Computed values

* TaIr (Pmma): r²SCAN a-axis lattice constant 13.79 Å, lattice constant b 2.862 Å, c-axis length 4.822 Å [measured: a = 13.661, b = 2.83, c = 4.803 Å (diffraction, on the paper's own axes)]
* Zr₂TaGe₂ (P4/mbm): r²SCAN a-axis lattice constant 6.969 Å, c-axis length 3.781 Å
* Zr₂Ti₄CrN₇ (I4/mmm), vanadium atom occupying a titanium lattice site (site 2 of 2), 12.5% V: GGA-PBEsol (remark: not the ground state) a-axis lattice constant 3.058 Å, c-axis length 29.96 Å, average nearest-neighbor distance at the 6-coordinate dopant site 2.156 Å, ΔV_atom/V_atom -0.503 %
* Pb₂SeS (P4/nmm), bismuth atom occupying a lead lattice site (next to 1 S and 5 Se), 1 in 16: r²SCAN a-axis lattice constant 4.302 Å, c-axis length 12.10 Å, average nearest-neighbor distance at the 6-coordinate dopant site 2.969 Å, ΔV_atom/V_atom -0.471 %